DFT results

NaLiCoS2 (Cm, #8) was studied in PBEsol, where its volume equals 17 A^3/atom.
W3S2Se2Te2 (P3m1, #156) was studied in vdW-DF-cx, where its volume equals 22 A^3/atom.
PtLi7 (Fm-3m) was studied in SevenNet-l3i5 (machine-learned potential), where its volume equals 16 A^3/atom.
Within SCAN, Sr2PdLi (P4/mmm, #123) is found to have a volume of 31 A^3/atom.
RbZnAuTe2 (Cmme, #67) (-2.4% isotropic strain within the (010) plane) was studied in HSE06, where its volume equals 33 A^3/atom.
When unstrained Ga (Cmcm) is measured, the volume is 18.63 Å³/atom (220 K, diffraction). Ga (R-3m) (-0.75% biaxial strain in the (0001) plane) was studied in PBEsol, where its volume equals 22 A^3/atom.
Ba3CaS4 (P4/mmm) was studied in PBEsol, where its volume equals 30 A^3/atom.
Within PET-MAD-S 1.6 (machine-learned potential), MgPb4S5 (R-3m, #166) is found to have a volume of 25 A^3/atom.
C9H7As3 (P-1, #2) (at 1 gigapascals) was studied in rVV10, where its volume equals 12 A^3/atom.
Within PBEsol, Ca3MgGe4O12 (Pm, #6) is found to have a volume of 10 A^3/atom.
NbV2W9 (Immm, #71) was studied in HSE12s, where its volume equals 15 A^3/atom.
K2CuAuI6 (I4/mmm, #139) was studied in PET-OMAD-S (machine-learned potential), where its volume equals 37 A^3/atom.
Within r2SCAN, Ta2PtAl3 (R-3m, #166) is found to have a volume of 15 A^3/atom.
La3Ag2NiSn3 (P-62m, #189) was studied in LDA, where its volume equals 23 A^3/atom.
ZrCo2Al (Fm-3m) was studied in r2SCAN, where its volume equals 14 A^3/atom.
Within PBEsol, MnCo (Pnma, #62) is found to have a volume of 10 A^3/atom.
Experiment gives unstrained Bi2O2Se (I4/mmm) a volume of 18.49 Å³/atom (diffraction). Bi2O2Se (I4/mmm, #139) (under uniaxial strain of +1.5% in the [100] direction) was studied in r2SCAN, where its volume equals 19 A^3/atom.
In the lab, C10H10Br2O2 (Cc) shows a volume of 11.84 Å³/atom (295 K, diffraction). C10H10Br2O2 (Cc, #9) was studied in r2SCAN+D3(BJ), where its volume equals 11 A^3/atom.
When C10H8Cl2CuI2N2 (P-1) is measured, the volume is 13.66 Å³/atom (120 K, diffraction). Within r2SCAN+D3(BJ), C10H8Cl2CuI2N2 (P-1, #2) is found to have a volume of 13 A^3/atom.
FeNb2S6 (Cm, #8) (ordered Cm structure with 67% unlike-atom pairs) was studied in rVV10, where its volume equals 19 A^3/atom.
Within PET-MAD-S 1.6+D3(BJ) (machine-learned potential), Hf2Pt2S3Se5 (P3m1, #156) (under uniaxial strain of +2% in the [1-100] direction) is found to have a volume of 22 A^3/atom.
Ni3Au6Sn2Bi (P3m1, #156) was studied in SevenNet-l3i5 (machine-learned potential), where its volume equals 19 A^3/atom.
Experiment gives unstrained CH2ClI (Pna21) a volume of 20.71 Å³/atom (180 K, diffraction). CH2ClI (Pna2_1, #33) (+1% isotropic strain within the (001) plane) was studied in rVV10, where its volume equals 19 A^3/atom.
In the lab, C18H24N2O4 (P-1) at ambient pressure shows a volume of 9.02 Å³/atom (93 K, diffraction). Within rVV10, C18H24N2O4 (P-1, #2) (at 1 gigapascals) (remark: doubtful: the cell isn't fully relaxed) is found to have a volume of 8 A^3/atom.